calcite-type scandium borate [R-3c, no. 167]
functional: MACE-MPA-0 (machine-learned potential)
atomic volume: 10.3 A^3/atom
measured: volume 9.93 Å³/atom (diffraction)

KBaHfNbO6 [F-43m, no. 216]
functional: PBEsol
atomic volume: 13.5 A^3/atom

zincblende gallium nitride [F-43m, no. 216], under uniaxial strain of +1.5% in the [111] direction
functional: GFN1-xTB (tight binding)
atomic volume: 13.0 A^3/atom
measured: unstrained GaN (P63mc): volume 11.52 Å³/atom (diffraction)

Zr3GeO8 [I-42m, no. 121], under uniaxial strain of +2% in the [110] direction
functional: rigid-ion Morse (force field)
atomic volume: 11.1 A^3/atom
measured: unstrained Zr3GeO8 (I-42m): volume 10.91 Å³/atom (diffraction)

ordered Sn0.5Si4.5C [Cm, no. 8], under uniaxial strain of -3% in the [010] direction
functional: PET-OMat-S (machine-learned potential)
atomic volume: 17.2 A^3/atom

Pb [Im-3m]
functional: r²SCAN
atomic volume: 30.7 A^3/atom
measured: Pb (Fm-3m): volume 30.33 Å³/atom (diffraction)

rocksalt indium nitride
functional: PET-MAD-S 1.6 (machine-learned potential)
atomic volume: 12.6 A^3/atom
measured: InN (P63mc): volume 15.39 Å³/atom (diffraction)

alpha-cristobalite SiO2 [P41212], +2% biaxial strain in the (110) plane
functional: Tersoff (force field)
atomic volume: 15.7 A^3/atom
measured: unstrained SiO2 (P41212): volume 14.27 Å³/atom (diffraction)

La2C3 (lanthanum sesquicarbide) [I-43d, no. 220]
functional: PBE
atomic volume: 17.1 A^3/atom
measured: volume 17.14 Å³/atom (diffraction)

In5GaAs6 [Pm, no. 6]
functional: PBE
atomic volume: 28.5 A^3/atom

SrZn2Ge2 [I4/mmm, no. 139], at p = 0.5 GPa
functional: BLYP
atomic volume: 22.5 A^3/atom

beta-ZrPt
functional: PBE
atomic volume: 18.8 A^3/atom
measured: volume 18.13 Å³/atom (diffraction)

ordered Hg0.75Zn0.25Se0.5Te0.25S0.25 [Pm, no. 6], -2% (001) biaxial strain
functional: Stillinger-Weber (force field)
atomic volume: 26.5 A^3/atom

YAlO3 (yttrium orthoaluminate) [R32, no. 155], under uniaxial strain of -3% in the [0001] direction
functional: SCAN
atomic volume: 11.1 A^3/atom
measured: unstrained YAlO3 (P63/mmc): volume 12.34 Å³/atom (diffraction)

rhombohedral BaTiO3 [R3m], -0.8% biaxial strain in the (0001) plane
functional: PBE
atomic volume: 13.3 A^3/atom
measured: unstrained BaTiO3 (R3m): volume 12.84 Å³/atom (diffraction)

GeC [P63/mmc]
functional: PBE+D3(BJ)
atomic volume: 17.6 A^3/atom

LiMnSeTe [Cm, no. 8], under uniaxial strain of -1.5% in the [100] direction
functional: PET-OMat-S (machine-learned potential)
remark: doubtful: it relaxed to a cell whose proportions differ from the given one's by over 8%
atomic volume: 26.1 A^3/atom

FeAu7 [I4/mmm], -2% uniaxial strain along [110]
functional: EAM (force field)
atomic volume: 16.2 A^3/atom

Ga3PAsSb [P3m1]
functional: LDA
atomic volume: 23.4 A^3/atom

Zr2SiN4 [Imma, no. 74]
functional: PBEsol
atomic volume: 11.7 A^3/atom

A-type lutetium oxide
functional: PBEsol
atomic volume: 12.6 A^3/atom
measured: Lu2O3 (I213): volume 13.94 Å³/atom (diffraction)

TiSi3O8 [P3m1, no. 156]
functional: LDA
atomic volume: 18.3 A^3/atom

CaCdZnO3 [P3m1, no. 156], -4.5% (0001) biaxial strain
functional: SevenNet-l3i5 (machine-learned potential)
atomic volume: 15.0 A^3/atom

Pb2ZrTiO6 [P4mm], -0.5% uniaxial strain along [110]
functional: PBE
atomic volume: 14.3 A^3/atom

La2YAlO6 [P4/mmm, no. 123]
functional: PBEsol
atomic volume: 13.2 A^3/atom

WReS2Te2 [P-6m2, no. 187]
functional: PBE+D3(BJ)
atomic volume: 20.7 A^3/atom

ordered Si0.5Ge0.5 [P2_1/m, no. 11], +2% (001) biaxial strain
functional: Tersoff (force field)
atomic volume: 21.9 A^3/atom

ordered W0.5Mo0.5N [P3m1, no. 156], -2% (0001) biaxial strain
functional: PBE
atomic volume: 9.9 A^3/atom

Pd2Ga [P-62m, no. 189]
functional: PBEsol
atomic volume: 14.4 A^3/atom
measured: Pd2Ga (Pnma): volume 14.43 Å³/atom (295 K, diffraction)

BaMgSn2O6 [P4/mmm, no. 123]
functional: MACE-MPA-0 (machine-learned potential)
atomic volume: 13.7 A^3/atom

La2ScAlO6 [C2/m, no. 12], -1.5% (100) biaxial strain
functional: LDA
atomic volume: 11.4 A^3/atom

LuRhCo [Imma, no. 74], -3% (001) biaxial strain
functional: PET-OMat-S (machine-learned potential)
atomic volume: 15.6 A^3/atom